Compound & Symmetry & Case & Method & Result & lab value \\
\hline
thorium carbide (ThC$_{12}$) & Fm$\bar{3}$m, no. 225 & - & AM05 & DOS within ~0.4 eV of E$_F$ 0.253 states/eV per atom & - \\
Mo2VReS8 & Pmm2, no. 25 & (010) in-plane biaxial strain of +2.4%, no out-of-plane cell relaxation & r2SCAN+D3(BJ) & DOS within ~0.4 eV of E$_F$ 0.355 states/eV per atom; elastic strain energy 14.65 meV/atom; mean in-plane normal stress in the tension-positive convention 5.685 GPa & - \\
Ta2MoWSi8 & C222 & - & WC & DOS within ~0.4 eV of E$_F$ 0.373 states/eV per atom & - \\
hexagonal Mg2Ni & P6222 & +1.2% biaxial strain in the (11-20) plane & DFT (LDA) & DOS within ~0.4 eV of E$_F$ 0.518 states/eV per atom & - \\
Ag$_5$CuSn$_2$ intermetallic & P2$_1$/m, no. 11 & uniaxially strained by +2.4% along [001] & DFT-r2SCAN & DOS within ~0.4 eV of E$_F$ 0.245 states/eV per atom & - \\
tantalum niobium nitride (Ta$_3$Nb$_4$N$_7$) & I4/mmm, no. 139 & -1% equibiaxial strain in (001) & optB88-vdW & DOS within ~0.4 eV of E$_F$ 0.455 states/eV per atom & - \\
Al3C2Si & P63/mmc & - & DFT-PBEsol & DOS within ~0.4 eV of E$_F$ 0.308 states/eV per atom; modulus of rigidity (Hill average) 57.35 GPa; Hill-averaged Young's modulus 149.3 GPa; elastic stiffness constant C$_{11}$ 215.2 GPa; elastic stiffness constant C$_{12}$ 69.93 GPa; elastic stiffness constant C$_{13}$ 82.92 GPa & - \\
cesium manganese phosphide (CsMn$_2$P$_2$) & I4/mmm, no. 139 & ferromagnetic configuration & DFT-PBEsol & DOS within ~0.4 eV of E$_F$ 0.678 states/eV per atom; spin polarization near the Fermi level -60.11 %; largest atomic spin magnetic moment 1.792 Bohr magnetons & CsMn2P2 (I4/mmm): ordered moment = 2.94 μB (for Mn, 3.5 K, neutron powder diffraction) \\